Volume: calculated and measured

C8H8Cl2CoN2S2 (C2/c). Calculations give 12.28 Å³/atom with r2SCAN+rVV10. Measurements give 12.97 Å³/atom (293 K, diffraction).

Na2U2SiO8F2 (I41/amd). Calculations give 14.88 Å³/atom with r²SCAN. In the lab it is 14.85 Å³/atom (diffraction).

BaMgF4 (Cmc21). Calculations give 14.75 Å³/atom with PBE0, 15.24 Å³/atom with GGA-PBE and 14.48 Å³/atom with r²SCAN. Experiment gives 14.47 Å³/atom (150 K, diffraction), 14.50 Å³/atom (200 K, diffraction), 14.44 Å³/atom (100 K, diffraction) and 14.53 Å³/atom (250 K, diffraction).

2H-CsNiF3. Calculations give 17.5 Å³/atom with r²SCAN, 16.97 Å³/atom with r2SCAN+U+rVV10 and 18.7 Å³/atom with GGA-PBE. In the lab it is 17.60 Å³/atom (diffraction).

TlIn5S7 (P21/m). Calculations give 23.14 Å³/atom with r2SCAN+rVV10 and 23.66 Å³/atom with r²SCAN. Experiment gives 23.05 Å³/atom (diffraction).

C12H6N2O2S (P21/c). Calculations give 10.32 Å³/atom with PET-OMAD-S+D3(BJ) (machine-learned potential), 11.06 Å³/atom with HSE06+D3 and 10.69 Å³/atom with rVV10. Measurements give 10.99 Å³/atom (120 K, diffraction).

C7H9AuCl2N (C2/m). Calculations give 11.07 Å³/atom with rVV10, 10.82 Å³/atom with SevenNet-l3i5+D3(BJ) (machine-learned potential) and 10.89 Å³/atom with r2SCAN+rVV10. Experiment gives 11.88 Å³/atom (298 K, diffraction).

NaBa4B3N6 (Im-3m). Calculations give 16.82 Å³/atom with LDA, 17.94 Å³/atom with GGA-PBE and 17.19 Å³/atom with GGA-PBEsol. In the lab it is 17.72 Å³/atom (diffraction).